{"formula": "In3Al3N4P2", "sg": "Cm, No. 8", "xc": "PET-OMat-S (machine-learned potential)", "V/N [Å³/atom]": 16}
{"formula": "CsH2SbO4", "sg": "P21, No. 4", "xc": "GGA-PBE", "V/N [Å³/atom]": 19}
{"formula": "Ba4BiSb", "sg": "I4mm, No. 107", "xc": "PET-OMat-S (machine-learned potential)", "V/N [Å³/atom]": 45}
{"formula": "TaMoGeSi3", "sg": "Amm2, No. 38", "xc": "PET-OMAD-S (machine-learned potential)", "V/N [Å³/atom]": 14}
{"formula": "cubic VC", "xc": "rSCAN", "V/N [Å³/atom]": 9, "experiment": "volume 9.14 Å³/atom (diffraction)"}
{"formula": "CuAu-ordered Ga2PAs", "sg": "P-4m2, No. 115", "case": "-2% biaxial strain in the (001) plane", "xc": "GFN1-xTB (tight binding)", "V/N [Å³/atom]": 23}
{"formula": "Sn2GeSi3N8", "sg": "Pm, No. 6", "case": "+0.5% biaxial strain in the (001) plane", "xc": "PET-OMAD-S (machine-learned potential)", "V/N [Å³/atom]": 13}
{"formula": "Ge2C3", "sg": "R3m, No. 160", "case": "-2% biaxial strain in the (0001) plane", "xc": "rVV10", "V/N [Å³/atom]": 11}
{"formula": "VMo4Si10", "sg": "I4/mmm, No. 139", "case": "+0.8% uniaxial strain along [001]", "xc": "GGA-PBEsol", "V/N [Å³/atom]": 13}
{"formula": "BeIn2P2S", "sg": "P-6m2, No. 187", "xc": "GGA-PBE", "V/N [Å³/atom]": 23}
{"formula": "Si3CGe2", "sg": "Cm", "case": "+2% biaxial strain in the (010) plane", "xc": "GFN1-xTB (tight binding)", "V/N [Å³/atom]": 19}
{"formula": "SnGe5Si2", "sg": "P3m1, No. 156", "xc": "r2SCAN+SOC", "V/N [Å³/atom]": 23}
{"formula": "Ba3HfTi2O9", "sg": "P4/mmm, No. 123", "case": "at 9 GPa", "xc": "PET-OMat-S (machine-learned potential)", "V/N [Å³/atom]": 13}
{"formula": "Y5Si3", "sg": "P63/mcm, No. 193", "xc": "r²SCAN", "V/N [Å³/atom]": 25}
{"formula": "Cd2Hg2S2TeSe", "sg": "Pm, No. 6", "xc": "Stillinger-Weber (force field)", "V/N [Å³/atom]": 28}
{"formula": "GaAl3O6", "sg": "R-3, No. 148", "case": "R-3 order with 50% unlike pairs", "xc": "GGA-PBEsol", "V/N [Å³/atom]": 9}
{"formula": "α-Pt2Si", "xc": "r²SCAN", "V/N [Å³/atom]": 15, "experiment": "volume 15.49 Å³/atom (diffraction)"}
{"formula": "Cd3SeTe2", "sg": "P3m1, No. 156", "case": "+2% uniaxial strain along [0001]", "xc": "PET-MAD-S 1.6 (machine-learned potential)", "V/N [Å³/atom]": 33}
{"formula": "MgZn", "sg": "Pm-3m, No. 221", "xc": "LDA", "V/N [Å³/atom]": 16}
{"formula": "Lu2AlAs3", "sg": "P-6m2, No. 187", "xc": "GGA-PBEsol", "V/N [Å³/atom]": 21}
{"formula": "In6PtGe2O9", "sg": "Fm-3m", "case": "+1.5% biaxial strain in the (001) plane", "xc": "SevenNet-l3i5 (machine-learned potential)", "V/N [Å³/atom]": 15, "experiment": "unstrained In6PtGe2O9 (Fm-3m): volume 14.14 Å³/atom (293 K, diffraction)"}
{"formula": "CsCl-type CuZr", "case": "+0.8% uniaxial strain along [110]", "xc": "GGA-PBE", "V/N [Å³/atom]": 18}
{"formula": "Co2Ni3Cu2", "sg": "R3m, No. 160", "case": "-1% biaxial strain in the (0001) plane", "xc": "EAM (force field)", "V/N [Å³/atom]": 11}
{"formula": "TaW", "sg": "Cmmm", "case": "-3% uniaxial strain along [100]", "xc": "EAM (force field)", "V/N [Å³/atom]": 17}
{"formula": "CrFeAs2", "sg": "Pmc21, No. 26", "xc": "MACE-MPA-0 (machine-learned potential)", "V/N [Å³/atom]": 14}
{"formula": "simple cubic Si", "xc": "revPBE", "V/N [Å³/atom]": 16, "experiment": "Si (Fd-3m): volume 20.02 Å³/atom (298 K, diffraction)"}
{"formula": "TaW2N3", "sg": "P-6m2", "case": "+1% uniaxial strain along [0001]", "xc": "CHGNet 0.3.0 (machine-learned potential)", "V/N [Å³/atom]": 11}
{"formula": "rock-salt SrTe", "sg": "Fm-3m", "xc": "GGA-PBE", "V/N [Å³/atom]": 38}
{"formula": "TaW2SnSe3S5", "sg": "P3m1, No. 156", "xc": "PBE+D3(BJ)", "remark": "doubtful: the k-mesh, or the interpolation on it, may be too coarse", "V/N [Å³/atom]": 20}
{"formula": "LiCl", "sg": "P63/mmc, No. 194", "xc": "GGA-PBE", "V/N [Å³/atom]": 17, "experiment": "LiCl (Fm-3m): volume 17.00 Å³/atom (diffraction)"}
{"formula": "ScInAl2N4", "sg": "Cmmm", "xc": "GGA-PBEsol", "V/N [Å³/atom]": 10}
{"formula": "HfTiSi2", "sg": "Pmmn, No. 59", "xc": "GGA-PBE", "V/N [Å³/atom]": 16}